CsHgIBr$_{2}$ in P4/mmm, No. 123
functional: PET-OMAD-S (machine-learned potential)
volume: 36.4 A^3/atom

TiN, -2% uniaxial strain along [001]
functional: PBE
volume: 9.5 A^3/atom
experiment: unstrained TiN (Fm-3m): volume 9.51 Å³/atom (diffraction)

Pt$_{2}$Cu$_{2}$Al in I4/mmm, No. 139
functional: SevenNet-l3i5 (machine-learned potential)
remark: doubtful: it relaxed to a cell whose proportions differ from the given one's by over 8%
volume: 13.7 A^3/atom

InAl2Sb3 in I-4m2
functional: LDA
volume: 30.1 A^3/atom

CsCl-type PdIn
functional: PBE
volume: 18.0 A^3/atom

Mg$_{3}$BiPAs$_{2}$ in P-6m2, No. 187, at 0.5 GPa
functional: PBEsol
volume: 28.8 A^3/atom

Y$_{3}$Sc$_{4}$N$_{7}$ in Cm, No. 8
functional: SevenNet-l3i5 (machine-learned potential)
volume: 13.0 A^3/atom

ordered Cd$_{0.5}$Hg$_{0.5}$Se in P-4m2, No. 115, +1% biaxial strain in the (001) plane
functional: Stillinger-Weber (force field)
volume: 28.2 A^3/atom

Y$_{3}$Sc$_{3}$FeSb$_{2}$ in Amm2, No. 38
functional: PET-OMat-S (machine-learned potential)
volume: 24.5 A^3/atom

α-Mg
functional: r2SCAN
volume: 22.6 A^3/atom
experiment: volume 23.79 Å³/atom (diffraction)

ordered PdIn$_{0.5}$Al$_{1.5}$ in Fmm2, No. 42, -1% biaxial strain in the (100) plane
functional: PBEsol
volume: 16.8 A^3/atom

AlGa3P4 in P-43m, +1.2% biaxial strain in the (001) plane
functional: PBEsol
volume: 20.4 A^3/atom